compound & symmetry & system & method & remark & result & measured \\
\hline
trigonal SiP$_4$Se$_7$ & P$\bar{3}$m1, no. 164 & - & r2SCAN+rVV10 & - & volume per atom 20.7 Å^3/atom & - \\
MgC2 & C2/m & - & r2SCAN & - & conduction-band effective mass 0.46 m₀ & - \\
tetragonal BaCu$_2$SnGe & I4mm, no. 107 & under biaxial strain of +2.4% in the (001) plane & r2SCAN & - & electronic density of states near the Fermi level (within about 0.2 eV) 0.410 states/eV per atom; strain energy E$_s$ 8.759 meV atom⁻¹; average in-plane normal stress (+ tensile, − compressive) 2.559 GPa & - \\
Ta3PdNi2 & P4/mmm & - & optB88-vdW & doubtful: it includes the strain energy of another functional's geometry & formation enthalpy -0.22 eV/atom & - \\
tetragonal Au$_2$CuAs & P4/mmm, no. 123 & - & MS0 & - & formation enthalpy 0.06 eV/atom & - \\
orthorhombic Na$_3$PTe$_4$ & Pmn2$_1$, no. 31 & - & r2SCAN+D3(BJ) & - & conduction-band effective mass 0.88 m₀ & - \\
Cd3Zn2Se3TeS & Cm & - & PET-OMat-S (machine-learned potential) & - & volume per atom 27.6 Å^3/atom & - \\
cubic niobium diarsenide & Pa$\bar{3}$, no. 205 & - & PBEsol & - & electronic density of states near the Fermi level (within about 0.4 eV) 1.250 states/eV per atom; energy relative to the C2/m phase 776.8 meV atom⁻¹ & - \\
monoclinic Pb$_5$SnSe$_4$Te$_2$ & Pm, no. 6 & - & PET-MAD-S 1.6 (machine-learned potential) & without LO-TO splitting & highest phonon wavenumber at q = 0 (without LO–TO splitting) 132 cm-1 & - \\
monoclinic ScAg$_2$AsS$_4$ & P2/m, no. 10 & - & PET-MAD-S 1.6+D3(BJ) (machine-learned potential) & - & min. optical phonon freq. at Γ (imag. as negative) -102.4 cm-1 & - \\
cubic Ir$_7$Hg & Fm$\bar{3}$m, no. 225 & under biaxial strain of -0.5% in the (111) plane & PBEsol & - & volume per atom 14.6 Å^3/atom & - \\
monoclinic MgZnHg$_4$S$_2$Se$_4$ & Cm, no. 8 & - & PET-OMat-S (machine-learned potential) & - & formation enthalpy -0.45 eV/atom & - \\
hexagonal LaPd$_3$Ni$_2$ & P6/mmm, no. 191 & - & PBEsol & - & bulk elastic modulus 153 GPa & - \\
tetragonal sodium metaniobate & P4mm, no. 99 & - & WC & - & volume per atom 12.3 Å^3/atom & NaNbO3 (Pbcm): volume 11.89 Å³/atom (diffraction) \\
tetragonal LiTaPt$_2$ & P4/mmm, no. 123 & - & MACE-MPA-0 (machine-learned potential) & - & c$_{44}$ 78.31 GPa; Voigt-Reuss-Hill Poisson ratio ν$_{VRH}$ 0.280; longitudinal wave velocity of the polycrystalline aggregate 3.584 km/s; polycrystalline transverse sound velocity 1.982 km/s; Debye temperature Θ$_D$ from the average sound velocity 266.4 K & - \\
monoclinic ZrPt$_2$SSe$_5$ & Cm, no. 8 & - & HSE06+D3 & - & volume per atom 22.5 Å^3/atom & - \\
monoclinic TiSb$_3$P & Pm, no. 6 & uniaxial strain ∥ [010]: +3% & HSE06 & - & volume per atom 23.6 Å^3/atom & - \\
monoclinic Cs$_2$HfO$_3$ & P2$_1$/c, no. 14 & - & r2SCAN & - & min. optical phonon freq. at Γ (imag. as negative) 16.38 cm-1 & - \\
orthorhombic TiCo$_6$Al$_6$ & Immm, no. 71 & under biaxial strain of -2% in the (001) plane & SevenNet-l3i5 (machine-learned potential) & - & strain energy E$_s$ 9.612 meV atom⁻¹; average in-plane normal stress (+ tensile, − compressive) -6.255 GPa & - \\
tetragonal Ru$_2$CoNiAl$_4$ & P4mm, no. 99 & - & LDA & - & volume per atom 12.1 Å^3/atom & - \\
monoclinic Ca$_2$AgBiS$_4$ & P2/m, no. 10 & lattice fixed to that of Ca$_2$AgBiSe$_4$ & AM05 & - & calculated minimum direct band gap 0.940 eV & - \\
Ca2AuO2Cl & R-3m & -2% biaxial strain in the (0001) plane & MACE-MPA-0+D3(BJ) (machine-learned potential) & - & strain energy E$_s$ 6.135 meV atom⁻¹; average in-plane normal stress (+ tensile, − compressive) -2.629 GPa & - \\
orthorhombic Au$_6$Sn$_2$Bi$_3$Sb & Amm2, no. 38 & - & PBEsol & - & electronic density of states near the Fermi level (within about 0.4 eV) 0.441 states/eV per atom & - \\
orthorhombic Sc$_3$BiO$_7$ & Cmcm, no. 63 & lattice fixed to that of Y$_3$BiO$_7$ & r2SCAN & - & calculated minimum direct band gap 1.819 eV & - \\